Compound  Space group  Method  Result  experiment
Na6TiVO7  Pc, monoclinic  r2SCAN meta-GGA  net moment 0.07 μB/atom  -
PtGe  I-4m2, tetragonal  PBEsol+SOC  energy of formation -0.05 eV/atom  PtGe (Pnma): formation enthalpy -90.79 kJ/mol, or -0.4705 eV/atom (direct synthesis calorimetry)